Computed values

Formula & Space group & Case & Method & Remark & Result & experimental value \\
\hline
hexagonal SnY₃N₂ & P6₃/mmc & (202̄1)-oriented surface & r2SCAN & - & surface formation energy 1.2 J/m2 & - \\
orthorhombic Sn₁₆O₃₁Se & Fmm2 & - & r²SCANh & - & calculated band-gap energy 1.4 eV & - \\
orthorhombic palladium diarsenide (PdAs₂) & Pnnm & - & r2SCAN & - & theoretical density 7.53 g cm⁻³; energy relative to competing phases 22 meV per atom; atomisation energy per atom 3.60 eV per atom; total DOS at the Fermi energy 0.26 per eV per atom & PdAs2 (pyrite, Pa-3): density 7.935 g/cm³ (298 K) \\
orthorhombic Al₃LaSrO₇ & Cmm2 & - & r²SCAN+rVV10 & - & ΔEf -3.5 eV per atom & - \\
cubic Cu₄ZrLi & F4̄3m & (111)-oriented surface & r2SCAN & - & surface formation energy 1.5 J/m2 & - \\
orthorhombic InAu₂Mg₃ & Pmc2₁ & - & r2SCAN & - & theoretical density 8.17 g cm⁻³; energy relative to competing phases 17 meV per atom; atomisation energy per atom 2.87 eV per atom; total DOS at the Fermi energy 0.30 per eV per atom & - \\
trigonal Hf₅N₄ & P3̄m1 & spin polarisation off & r2SCAN & - & atomic volume 13 Å^3/atom & - \\
monoclinic mercurous tungstate (Hg₂WO₄) & C2/c & - & r²SCAN+rVV10 & - & shear elastic modulus 20 GPa; Young's modulus 56 GPa & - \\
cubic Ir₂Hf₃Y & Fd3̄m & (110)-oriented surface & r2SCAN & - & workfunction 3.6 eV & - \\
K2Sr(CO3)2 & R-3m & - & r²SCAN+rVV10 & - & bulk modulus B 53 GPa & - \\
rhombohedral Sn₄CaTe₅ & R3̄m & elements: metals & r²SCAN+rVV10 & - & formation energy E_f of the most favorable swap defect between two different elements -0.21 eV & - \\
cubic V₂Mn₃Si₃O₁₂ & Ia3̄d & neutral oxygen-site vacancy & r²SCAN+U & - & change in net spin moment caused by a single vacancy 0.00 μB & - \\
orthorhombic Ni₄MgO₈ & Imm2 & (121)-oriented surface & r²SCAN+U & may be polar & surface formation energy 1.0 J/m2 & - \\
monoclinic V₂Cu₂CaO₈ & P2₁/c & - & r²SCANh & - & calculated band-gap energy 2.7 eV & - \\
monoclinic RhAgTe₄ & P2₁/c & (010)-oriented surface & RPBE & on (010), next to Te, at a higher saddle than the lowest, with the bond at 1.38 Å & ETS for O₂ dissociation in RPBE 0.78 eV & - \\
CdAl4P4Se & R3m & - & r²SCAN+rVV10 & - & shear elastic modulus 41 GPa; Young's modulus 105 GPa & - \\
HfZrSb & I4/mmm & - & r2SCAN & - & shear elastic modulus 38 GPa; Young's modulus 104 GPa & - \\
cubic Laves phase Co₂Y & - & - & r2SCAN & - & net magnetization 0.7 μ_B/atom & Co2Y (amorphous): saturation moment per atom 1.07 μB (per Co atom, extrapolated to 0 K) \\
cubic ordered Mg₀.₇₅Hg₀.₂₅Te & P4̄3m & interstitial silver atom & the study of a defect (r²SCAN+rVV10, against HSE06's band edges) & - & E_f(defect) at EF = (EV + EC)/2 for the most favorable chemical potentials 0.39 eV; interstitial E_f at EF = Eg/2 (elemental chemical potential) 0.39 eV & - \\
tetragonal Pd₂La₅Sb & I4/mcm & (001)-oriented surface & r2SCAN & on the Sb side of (001), S next to La, H to La and Pd & E_ads(dissociated H₂S, adjacent fragments, r2SCAN) -2.38 eV & - \\
triclinic ordered Na₀.₅Li₀.₅AsS₂ & P1 & (011)-oriented surface & r2SCAN & - & surface formation energy 0.2 J/m2 & - \\
scheelite-type scandium vanadate & I4₁/a & - & HSE06 & - & calculated band-gap energy 4.0 eV & ScVO4 (I41/amd): optical gap 3.49 eV (77 K, lowest band of the luminescence excitation spectrum) \\
LaCuW2O8 & P-1 & - & r2SCAN & - & ion-clamped dielectric constant (r²SCAN) 4.93 & - \\
monoclinic SnInAg₅ & P2₁/m & - & r2SCAN & - & calculated band-gap energy 0.0 eV & - \\
trigonal ordered Mg₀.₁₂₅Zn₀.₈₇₅O & P3m1 & - & r2SCAN & - & theoretical density 5.35 g cm⁻³; energy relative to competing phases 12 meV per atom; atomisation energy per atom 3.94 eV per atom & - \\
orthorhombic potassium chlorite (KClO₂) & Cmcm & - & the study of doping limits (r²SCAN, against HSE06's band edges) & - & n-type doping limit below the conduction band minimum 2.61 eV; p-type doping limit above the VBM -0.27 eV & - \\
1T-vanadium disulfide & P3̄m1 & (0001)-oriented surface & r²SCAN+rVV10 & - & workfunction 5.8 eV & - \\
OsAl & Pm-3m & (111) surface & r2SCAN & - & surface formation energy 2.7 J/m2 & - \\
CdIn4As4Se & R3m & start: HSE06 & GW (G₀W₀@HSE06) & - & calculated band-gap energy 0.5 eV & - \\
tetragonal RuBaP & P4/nmm & (001)-oriented surface, slab: large & RPBE & - & E_ads of CO (RPBE) -0.73 eV & - \\
monoclinic OsLa₁₆O₁₆Se₃S₈ & Cm & (023)-oriented surface & r2SCAN & - & surface formation energy 0.7 J/m2 & - \\
trigonal Co₂SbO₆ & P3̄1m & - & HSE06 & - & calculated band-gap energy 0.0 eV & - \\